W3TaSi5 (Cm, monoclinic) by LDA (VWN) -> calculated bandgap 0.00 eV
ordered Sn0.5Si0.5O2 (Pmn2_1, orthorhombic), +0.75% biaxial strain in the (100) plane by PBEsol -> total (electronic + ionic) dielectric constant 13.0
La2Ni4Zn3Ge3 (P6/mmm), +2.4% biaxial strain in the (0001) plane by AM05 -> density of states within about 0.4 eV of the Fermi energy 0.580 states/eV per atom
hexagonal close-packed Sr by AM05 -> cell volume per atom 53.8 A^3/atom; vs expt.: Sr (Fm-3m): volume = 56.32 Å³/atom (diffraction)
Pt3Ni5Si4 (P3m1, trigonal) by PET-OMat-S (machine-learned potential) -> heat of formation -0.51 eV atom⁻¹
ordered Ga0.5Al0.5P (P3m1, trigonal) by PBE -> ΘD (elastic) 469.9 K
Bi2Sb2SeS2Te3, sheet by PBEsol -> E_vac − E_VBM 5.33 eV
TiWCP (R3m, rhombohedral), +2.4% biaxial strain in the (10-10) plane by PBEsol -> cell volume per atom 12.8 A^3/atom
LaLi2AlO4 (C2/m, monoclinic), at 10 GPa by PET-OMAD-S (machine-learned potential) -> cell volume per atom 11.0 A^3/atom
Ba3TaTi2O9 (P4/mmm, tetragonal) by revPBE (remark: doubtful) -> density of states within about 0.4 eV of the Fermi energy 0.195 states/eV per atom
Co2Ni2SiGe (P3m1) by PBEsol -> cell parameter a 3.900 Å, lattice parameter c 4.937 Å, density 8.577 g cm⁻³, ⟨dNN⟩ 2.316 Å
LuYTi2O6 (P4/mmm, tetragonal), on the lattice of LuYAl2O6 by r²SCAN -> density of states within about 0.2 eV of the Fermi energy 0.316 states/eV per atom
Ru5Rh (P-3m1), -1.2% biaxial strain in the (0001) plane by PBE -> cell parameter a 2.690 Å, lattice parameter c 25.98 Å, density 12.40 g cm⁻³, ⟨dNN⟩ 2.646 Å, shortest center-to-vertex distance in the Rh coordination polyhedron 2.690 Å, longest center-to-vertex distance in the Rh coordination polyhedron 2.705 Å
Mg2TiSiO6 (Cm, monoclinic) by r²SCAN (remark: doubtful) -> electron effective mass m* 1.75 m₀
GeSSe (P3m1, trigonal) by r2SCAN+D3(BJ) (remark: doubtful) -> hole eff. mass (directional harmonic avg.) 0.520 m₀
Bi3AsSe6, sheet, +1.2% uniaxial strain along a shortest lattice vector by r²SCAN -> electron effective mass m* 0.14 m₀